DFT results

GGA-PBE run on cubic CaTiO₃ in Pm3̄m finished: volume = 11.7 Å^3/atom [lab value: CaTiO3 (Pnma): volume = 11.18 Å³/atom (298 K, diffraction)]
DFT-LDA run on Pb2ZrTiO6 in Pmm2, +2.4% biaxial strain in the (010) plane, other dimensions held finished: calculated VBM–CBM gap = 2.16 eV
PBE+D3(BJ) run on hexagonal GaS, +1.6% biaxial strain in the (0001) plane, other dimensions held finished: mean nearest-neighbour distance = 2.358 angstrom, d_min(S–first shell) = 2.358 angstrom, distance from S to its farthest first-shell neighbor = 2.358 angstrom
PET-OMat-S (machine-learned potential) run on Ag-Cu-In compound Ag₃Cu₃In₂ in Pmm2 finished: volume = 16.7 Å^3/atom
PBE0@PBE run on BaSrZrHfO₆ in F4̄3m finished: calculated VBM–CBM gap = 5.98 eV
MACE-MPA-0 (machine-learned potential) run on Ag₄In₂SnSb (silver indium tin antimonide) in Pmm2, at 4.5 GPa finished: volume = 20.9 Å^3/atom
PET-MAD-S 1.6 (machine-learned potential) run on Al₃AsSb₂ in Imm2 finished: bulk modulus B0 = 55 GPa
r²SCAN run on 2H-AlP, +2% biaxial strain in the (0001) plane finished: E_strain = 10.13 meV/atom, mean in-plane stress (negative in compression) = 3.883 GPa
r²SCAN+D3(BJ) run on TaPtS₄ (tantalum platinum sulfide) in P2/m finished: S-site bond length averaged over the 3 nearest neighbours = 2.440 angstrom
DFT-LDA run on delafossite PdCoO2 in R-3m, +1% biaxial strain in the (0001) plane finished: (0001) out-of-plane strain = -0.565 %
PET-OMat-S+D3(BJ) (machine-learned potential) run on Al₃SbAs₂ in P3m1 finished: volume = 24.8 Å^3/atom
r²SCAN run on rocksalt HfC in Fm3̄m, +3% biaxial strain in the (110) plane finished: volume = 13.0 Å^3/atom